Simulation summary

[r²SCAN+rVV10] Pb4SeS3 (R-3m): ρ_calc = 7.75 g cm⁻³, decomposition energy ΔE_d (compound minus competing phases) = 4 meV per atom, cohesion energy = 3.71 eV/atom
[PBEsol, for the best-conducting or the mean polarisation] Sc4PSe3 (No. 65), wavelength: 633, thickness: 10 (remark: above a zero of ε1 at 1.78 eV that is too damped to count): lowest plasmon energy (best-conducting or mean polarization) = 17.84 eV
[Boltzmann equation in r²SCAN] BaSb2O6 (No. 63): wave-like tunneling fraction of the lattice thermal conductivity at 300 K from the Boltzmann transport equation with r2SCAN = 7.51 %, κ_L anisotropy (max/min) at 300 K from the r²SCAN phonon BTE = 1.87, smallest eigenvalue of the κ_L tensor at 300 K (r2SCAN-BTE) = 4.82 W/(m K), ⟨Γ/ω⟩ (phonon BTE, r2SCAN, 300 K) = 1.44 %, κ_l,avg at T = 300 K (r²SCAN) = 6.24 W/(m K)
[r²SCAN+U] (01-11)-oriented Pd4Ta2O9 surface (No. 165) (remark: perhaps lowered by a distortion): E_surf = 0.81 J m-2
[r2SCAN] Gd5Mo2O12 (No. 12): bulk modulus B = 166 GPa
[r2SCAN] A15 Zr3Sn: middle principal plasma frequency normalised by the highest = 1, integrated solar absorptance A_sol of an optically flat surface = 39 %, daylight transmittance at a film thickness of 10 nm = 28 %, localised surface plasmon Q factor (−ε_1/ε_2) for 633 nm light = 0.261, reflectivity R(λ = 633 nm) = 58 %, reflectance difference between polarizations at 633 nm = 0 points
[HSE06+D3] (CH9N6)(C2H3O2N6) (No. 2): magnetic moment per atom = 0.00 μ_B/atom
[r2SCAN] CaNb4O6 (No. 123): E_f = -2.58 eV/atom
[Boltzmann equation in r²SCAN, with Rb's mass set to 10] wadeite-type Rb2TiSi3O9, temperature: 300, mass of: Rb, mass: 10.0: coherence fraction κ_C/(κ_P + κ_C) at 300 K from r2SCAN BTE calculations with one element's mass modified = 16.01 %, four-phonon scattering fraction for heat-carrying modes at 300 K from the Boltzmann transport equation with r2SCAN and an altered atomic mass for one element = 12.6 %, Λ_50 at 300 K (phonon BTE, r2SCAN, mass of one element changed) = 23.4 nm, κ_ph,a (300 K, r2SCAN BTE, modified mass for one atomic species) = 3.13 W/(m K), κ_l,b (300 K, BTE, r2SCAN, mass substitution on one element) = 3.13 W/(m K), lattice thermal conductivity along the c axis at 300 K (BTE, r2SCAN, one element's mass modified) = 4.81 W/(m K)
[HSE06] inverse spinel Cd2SnO4 (No. 74): magnetic moment per atom = 0.00 μ_B/atom
[HSE06] In2TeSe4 (No. 87): calculated minimum vertical gap between the valence and conduction bands = 2.21 eV, calculated band gap including spin-orbit coupling = 2.04 eV
[HSE06] hexagonal YGaO3 (No. 185): calculated energy band gap = 4.75 eV
[HSE06] GaSiO3 (No. 88): calculated energy band gap = 4.61 eV
[DD-r²SCANH with spin-orbit coupling] BaLaCuTe3 (No. 62): calculated energy band gap = 1.48 eV
[r2SCAN] Ti2Cr3Si (No. 194): middle principal plasma frequency normalised by the highest = 1, integrated solar absorptance A_sol of an optically flat surface = 37 %, daylight transmittance at a film thickness of 200 nm = 0.00 %, localised surface plasmon Q factor (−ε_1/ε_2) for 555 nm light = 0.13, reflectivity R(λ = 555 nm) = 63 %, reflectance difference between polarizations at 555 nm = 0 points
[a photodiode's simulation (drift-diffusion, with HSE06's gap and carriers and r²SCAN+rVV10's spectrum)] ordered Mg0.25Cd0.75Se (No. 215) (remark: for evenly absorbed light, since the calculation absorbs none): photodiode cut-off frequency = 8.63 GHz, photocurrent density at saturation = 2257.8 A/cm²
[isotropic Eliashberg theory in r²SCAN] VCrB2 (No. 38): superconducting T_c within the isotropic approximation to Eliashberg theory = 2.1 K
[r2SCAN] CuGa3As2Se2 (No. 115): r2SCAN electron-phonon coupling constant λ at a doping of 0.05 holes per atom = 0.142, logarithmic average phonon frequency ω_log at 0.05 holes per atom in r2SCAN = 11.2 meV, anisotropic T_c at a doping of 0.05 holes per atom (r2SCAN) = 0.0 K, r2SCAN-calculated critical temperature for superconductivity at a hole doping level of 0.05 per atom = 0.0 K
[r2SCAN] LiCu2Si (Fm-3m): ρ_calc = 5.81 g cm⁻³, decomposition energy ΔE_d (compound minus competing phases) = 10 meV per atom, cohesion energy = 3.72 eV/atom, Fermi-level density of states = 0.22 per eV per atom
[r²SCAN, from the Fermi surface] 211 MAX phase Ta2AlC: average plasma frequency = 5.07 eV
[HSE06] SrCuScTe3 (No. 63): calculated minimum vertical gap between the valence and conduction bands = 1.22 eV
[r2SCAN] stannite CuZn2InS4 (I-42m): a-axis lattice thermal conductivity at 300 K (r2SCAN, phonon BTE) = 13.61 W/(m K), κ_L along b at 300 K (r2SCAN, phonon BTE) = 13.61 W/(m K), κ_ph ∥ c (300 K, BTE, r2SCAN) = 13.44 W/(m K), thermal-conductivity-weighted median phonon mean free path at 300 K from r2SCAN BTE calculations = 233.9 nm, r2SCAN-BTE orientationally averaged lattice thermal conductivity at 300 K in the isotopically pure limit = 13.74 W/(m K), four-phonon scattering fraction for heat-carrying modes at 300 K from the Boltzmann transport equation with r2SCAN = 17.0 %
[r2SCAN] Zr2Be2Zn (P4/mbm): ρ_calc = 5.72 g cm⁻³, decomposition energy ΔE_d (compound minus competing phases) = -9 meV per atom, cohesion energy = 4.35 eV/atom, Fermi-level density of states = 0.27 per eV per atom
[r²SCAN, for the best-conducting or the mean polarisation] Ti2Mn3Ge (No. 194) (remark: above a zero of ε1 at 0.52 eV that is too damped to count): lowest plasmon energy (best-conducting or mean polarization) = 18.71 eV
[r2SCAN] (120)-oriented Re3Fe13 surface (No. 38): E_surf = 2.85 J m-2
[r²SCAN+U] Sr2Ti3O8 (No. 12): V/N = 13.4 A^3/atom
[r2SCAN] Sr3Al2Si2 (No. 71): V/N = 28.0 A^3/atom [experiment: volume = 26.64 Å³/atom (diffraction)]
[perturbation theory (r²SCAN)] BiGa2S4 (No. 126), temperature: 600, bands: hse06, carriers: electrons, doping: 19: high-frequency dielectric constant used as input to AMSET = 6.6
[r2SCAN] (331)-oriented ordered Mg0.25Zn0.75Se surface (No. 215): E_surf = 0.59 J m-2
[r2SCAN] Mg3Rh4Sb (No. 166): E_f = -0.64 eV/atom
[r2SCAN] BaMn2As2 (No. 164): V/N = 25.1 A^3/atom
[r²SCAN+rVV10] In3AsTe6 (No. 2): shear modulus μ = 9 GPa, Young's modulus = 25 GPa